## perovskite KNiF₃
HSEsol results
magnetic moment: 0.00 μB per atom

## aluminum nitride AlN, sheet, in-plane strain: -0.8%, biaxial
HSE06 results
conduction band minimum below the vacuum level: 2.07 eV

## GaB₃N₂P₂ [P2₁/m]
r²SCAN+rVV10 results
remark: doubtful: it includes the strain energy of another functional's geometry
ΔHf: -0.15 eV/atom

## CdIn₄As₄S [R3m], (10-10) in-plane biaxial strain of +0.5%
r²SCAN results
unit-cell edge length c: 52.76 Å
ρ: 5.331 g/cc
mean nearest-neighbour distance: 2.605 Å
minimum distance from As to its nearest neighbors: 2.613 Å
maximum first-shell As–neighbour separation r_max: 2.670 Å
(10-10) out-of-plane strain: -0.394 %

## Ca₃Cu₂O₄Cl₂ [I4/mmm], (001) in-plane biaxial strain of -0.5%
PBEsol results
volume: 13.9 Å³ per atom

## wurtzite GaP [P63mc], +1.5% biaxial strain in the (11-20) plane
PET-MAD-S 1.6 (machine-learned potential) results
remark: without LO-TO splitting
ω_max(Γ): 351 cm-1
expt.: unstrained GaP (zincblende, F-43m): highest zone-centre phonon 365 cm⁻¹ (quoted experimental phonon frequency)

## AgPtCu [P3m1]
PET-OMat-S (machine-learned potential) results
isotropic shear modulus μ (Hill approximation): 53.55 GPa
aggregate Young's modulus Y (VRH): 143.7 GPa
C11: 255.1 GPa
C12: 114.8 GPa
C13: 97.15 GPa
C33: 234.1 GPa

## Ti₂TaNbSi₂Ge₂ [Pmm2], (010) in-plane biaxial strain of +2%
BLYP results
remark: doubtful: it includes the strain energy of another functional's geometry
E_strain: 0.289 meV per atom

## ScGaAl2N4 [Cm], +2.4% biaxial strain in the (010) plane
MACE-MPA-0 (machine-learned potential) results
volume: 12.2 Å³ per atom

## ruthenium chromium chloride RuCrCl₆, sheet
PBEsol results
mean nearest-neighbour distance: 2.327 Å
thickness between the outermost atoms: 2.657 Å
lattice parameter a: 5.909 Å
mean bond length between the Ru site and its 6 nearest neighbours: 2.336 Å

## Mg₃S₂Te [P3m1]
PBE0 results
calculated minimum direct energy gap: 2.925 eV

## ordered AlSe₀.₅S₀.₅ [P6₃mc]
HSE06@PBE results
calculated minimum direct energy gap: 3.089 eV

## GaAlAsSb [P3m1]
PBEsol results
lattice parameter a: 4.174 Å
unit-cell edge length c: 6.887 Å
ρ: 4.689 g/cc
mean nearest-neighbour distance: 2.521 Å

## GeBiSbTe₄ [R3m]
LDA results
bulk modulus K: 42 GPa

## zinc indium aluminum oxide Zn₂InAl₃O₈ [R-3m]
PBE results
remark: doubtful: it includes the strain energy of another functional's geometry
ΔHf: -2.25 eV/atom

## Cu₂OSe [P3m1]
MACE-MPA-0 (machine-learned potential) results
remark: without LO-TO splitting
ω_max(Γ): 428 cm-1

## Mn-Ni-Au compound MnNi₂Au [Pmm2]
r²SCAN results
density of states within about 0.2 eV of the Fermi energy: 0.700 states/eV per atom
mean Fermi velocity ⟨vF⟩: 3.223 10⁵ m/s
degree of spin polarisation around EF: -59.47 %
highest spin moment of any atom: 3.879 Bohr magnetons

## titanium sulfide TiS₂ [P4₂/nmc]
PET-MAD-S 1.6 (machine-learned potential) results
volume: 18.8 Å³ per atom
expt.: TiS2 (C2/m): volume 39.12 Å³/atom (diffraction)

## Ag2TaNbO6 [R3]
MACE-MPA-0 (machine-learned potential) results
ΔHf: -2.04 eV/atom

## zincite (ZnO), uniaxial strain ε = +3% along [0001]
AM05 results
calculated energy band gap: 0.77 eV
expt.: unstrained ZnO (P63mc): band gap 3.2 eV (300 K)

## ω-Nb
GFN1-xTB (tight binding) results
remark: without LO-TO splitting
ω_max(Γ): 143 cm-1

## HfNbO4 [I-4m2]
SevenNet-l3i5 (machine-learned potential) results
remark: without LO-TO splitting
ω_max(Γ): 528 cm-1

## spinel MgCo₂O₄, starting from the Fd-3m phase
PBEsol results
remark: doubtful: it includes the strain energy of another functional's geometry
ΔHf: -1.58 eV/atom

## Na-Pt-Al compound NaPt₃Al [P6/mmm]
PBE results
ΔHf: -0.58 eV/atom